First-principles data

Within PET-OMat-S (machine-learned potential), barium ruthenium arsenide (BaRuAs) in P4/nmm is found to have a volume of 30 Å^3/atom.
Within SevenNet-l3i5 (machine-learned potential), Ge₂Si₂C in Imm2 (remark: doubtful: it relaxed to a cell whose proportions differ from the given one's by over 8%) is found to have a volume of 17 Å^3/atom.
Within PBEsol, Ta5Ti6NbAl12 in I4/mmm is found to have a volume of 16 Å^3/atom.
Within r2SCAN, Pd3Se2 in Cmcm is found to have a volume of 17 Å^3/atom.
Within HSEsol, zirconium aluminum nitride (Zr₂AlN) in C2/m is found to have a volume of 16 Å^3/atom.
Within PBEsol, Na₃Sr₃AsPSb in P6̄ is found to have a volume of 27 Å^3/atom.
SrLa2Ag6 in P6/mmm was studied in PBEsol, where its volume equals 24 Å^3/atom.
Within MACE-MPA-0+D3(BJ) (machine-learned potential), Li₄Sn₂SO₅ in Cm is found to have a volume of 13 Å^3/atom.
copper sulfide (CuS₂) in R3̄m was studied in r²SCAN+D3(BJ)-ATM, where its volume equals 17 Å^3/atom. As measured, CuS2 (P21) has a volume of 15.46 Å³/atom (293 K, diffraction).
Within HSE06, lithium tantalum bismuth oxide (Li₆TaBiO₈) in Fmm2 is found to have a volume of 10 Å^3/atom.
Ti8C6SbAs in P2/m was studied in GFN1-xTB (tight binding), where its volume equals 11 Å^3/atom.
Within B3LYP, cesium indium bromide (Cs₂InBr₅) in P4/mmm is found to have a volume of 46 Å^3/atom.
Mg4GaSn in P4/mmm was studied in r²SCAN+D3(BJ)-ATM, where its volume equals 24 Å^3/atom.
Within r2SCAN, TiV2Mn in Immm is found to have a volume of 13 Å^3/atom.
Nb₂Mn₂Ni₂AlGa in P4̄m2 was studied in LDA, where its volume equals 13 Å^3/atom.
the Ti-Zn-Al compound Ti₂ZnAl₃ in P6₃/mmc was studied in PBEsol, where its volume equals 15 Å^3/atom.